First-principles data

| Compound | Symmetry | System | Functional | Remark | Theoretical minimum direct band gap [eV] | experimental value |
|---|---|---|---|---|---|---|
| orthorhombic tantala | Cmmm | biaxially strained by +0.8% in the (001) plane | HSE06@PBE | - | 4.593 | unstrained Ta2O5 (Amm2): band gap = 4.0 eV (powder, diffuse reflectance) |
| cubic double perovskite barium magnesium tungstate | - | -4.5% uniaxial strain parallel to [001] | PBE0@PBE | - | 5.410 | - |
| SrCdZnAs2 | P3m1 | +3% biaxial strain in the (0001) plane | PBEsol+U | doubtful: the gap is so narrow that the bands may be crossed or inverted | 0.100 | - |
| trigonal Mg2Zn4SSe5 | P3m1 | biaxially strained by -0.8% in the (0001) plane | DFT (LDA) | - | 1.620 | - |
| molybdenum ditelluride | - | free-standing 2D crystal | HSE06@PBE | - | 1.669 | - |
| monoclinic In5Ga3Se5S3 | Pm | biaxially strained by +2% in the (001) plane | r2SCAN+D3(BJ) | - | 0.720 | - |
| orthorhombic strontium calcium silicide (SrCaSi) | Pnma | biaxially strained by -1% in the (001) plane | TPSS | - | 0.445 | - |
| trigonal MgZnSSe | P3m1 | biaxially strained by +3% in the (0001) plane | DFT-PBE | - | 1.522 | - |
| tetragonal zinc(II) oxide | P42/mnm | - | DFT-PBE | - | 0.794 | ZnO (P63mc): band gap = 3.2 eV (bulk) |
| monoclinic yttrium scandium tantalum oxide (YScTa2O8) | P2 | - | HSEsol | - | 5.769 | - |
| rhombohedral Sn2GeSi | R3m | at 1 gigapascals | PBEsol0 | - | 1.144 | - |
| w-boron nitride | - | - | GW (G₀W₀@LDA) | - | 10.20 | BN (hexagonal (layered), P63/mmc): smallest direct gap = 6.42 eV (film, 300 K, photocurrent excitation spectroscopy) |
| monoclinic hafnium tetrachloride | P2/c | -2% uniaxial strain parallel to [001] | optB88-vdW | - | 3.973 | - |
| rhombohedral CdSb2TiS6 | R3 | - | DFT-r2SCAN | - | 1.065 | - |
| trigonal magnesium zinc oxide (MgZn3O4) | P3m1 | +1% equibiaxial strain in (0001), other strain components zero | DFT-PBEsol | - | 1.119 | MgZn3O4 (alloy, P63mc): band gap = 3.83 eV (film, optical absorption) |
| rhombohedral yttrium scandate | R3c | at the lattice parameters of YLuO3 | DFT-PBEsol | doubtful | 4.355 | - |
| HgZnSSe | P3m1 | - | DFT-r2SCAN | - | 0.618 | - |
| Cd2SSe | P4/mmm | +0.8% uniaxial strain along [001] | HSEsol | - | 1.429 | - |
| Bi2Sb2S3Te2Se | - | free-standing 2D crystal | DFT-PBEsol | - | 0.796 | - |
| trigonal indium gallium aluminum antimonide (InGaAl2Sb4) | P3m1 | biaxially strained by -1% in the (0001) plane | DFT-PBE | doubtful: the gap is so narrow that the bands may be crossed or inverted | 0.084 | - |
| Cs4HfTiCl12 | R-3m | at 4 GPa | HSEsol | - | 3.604 | - |
| orthorhombic Zr2GeSiO8 | Cmm2 | - | PBE0 | - | 4.946 | - |
| YGa3Al2N6 | P3m1 | - | HSE06@PBE | - | 3.105 | - |
| monoclinic magnesium zinc oxide (Mg2ZnO3) | C2/m | biaxially strained by -3% in the (001) plane | PBE0@PBE | - | 5.858 | - |